Simulation summary

According to vdW-DF-cx, orthorhombic GeSiO4 (Cmmm, No. 65) has a theoretical minimum direct energy gap of 2.456 eV.
At the GW (G₀W₀@PBE) level, trigonal Ca2NH (P-3m1, No. 164) (-1% uniaxial strain along [0001]) shows a theoretical minimum direct energy gap of 2.569 eV.
At the HSE06@PBE level, trigonal Bi2YLuO6 (P3m1, No. 156) shows a theoretical minimum direct energy gap of 3.348 eV.
According to rSCAN, orthorhombic SrCaTiSnO6 (Pmmm, No. 47) has a theoretical minimum direct energy gap of 3.411 eV.
At the HSE06@PBE level, tetragonal Y3Si6N11 (P4bm, No. 100) (+3% biaxial strain in the (001) plane, other dimensions held) shows a theoretical minimum direct energy gap of 4.484 eV.
According to HSE06@PBE, cubic perovskite CsHgF3 has a theoretical minimum direct energy gap of 5.045 eV.
According to GGA-PBEsol, orthorhombic Ga4P3Sb (Amm2, No. 38) (+1% uniaxial strain along [100]) (remark: doubtful: the gap is so narrow that the bands may be crossed or inverted) has a theoretical minimum direct energy gap of 0.131 eV.
According to GFN1-xTB (tight binding), trigonal WMoS2Se2 (P3m1, No. 156) has a theoretical minimum direct energy gap of 1.274 eV. In experiments on WMoS2Se2 (alloy, P63/mmc), the optical gap is 1.74 eV (nanostructure, UV-Vis absorbance).
According to PBE0, monoclinic TiSi2O6 (C2, No. 5) (-2.4% biaxial strain in the (001) plane, other dimensions held) has a theoretical minimum direct energy gap of 6.984 eV.
According to PBEsol0, trigonal Zn2STe (P3m1, No. 156) has a theoretical minimum direct energy gap of 1.554 eV.
At the GGA-PBE level, tetragonal NaLi2CuTiSe4 (P-42m, No. 111) (at 2 GPa) shows a theoretical minimum direct energy gap of 1.894 eV.
According to r²SCAN, rhombohedral Tl3AsSe3 (R3m, No. 160) (at 1 GPa) has a theoretical minimum direct energy gap of 0.794 eV. When Tl3AsSe3 (R3m) at ambient pressure is measured, the band gap is 1.3 eV.